compound; symmetry; theory; net moment [μB/atom]; expt.
Sc3V7C8; I4/m; DFT-r2SCAN; 0.00; -
MgAu2InSn2; P-4m2; DFT-r2SCAN; 0.00; -
ordered BeSn0.5Si0.5As2; P2221; r²SCAN+rVV10; 0.00; -
CrFeCo4Si2; P4/mmm; DFT-r2SCAN; 1.25; Co2Fe0.5Cr0.5Si (alloy, cubic L2_1 Heusler, Fm-3m): saturation moment per atom 1.1 μB (5 K, vibrating sample magnetometry up to 50 kOe)
Mg2OTe; P4/nmm; DFT-r2SCAN; 0.00; -
U2Mo2C3; C2/m; DFT-r2SCAN; 0.00; -
MnFe3Si4; Im-3m; DFT-r2SCAN; 0.00; -
BaMg2GaAlN4; I-4; DFT-r2SCAN; 0.00; -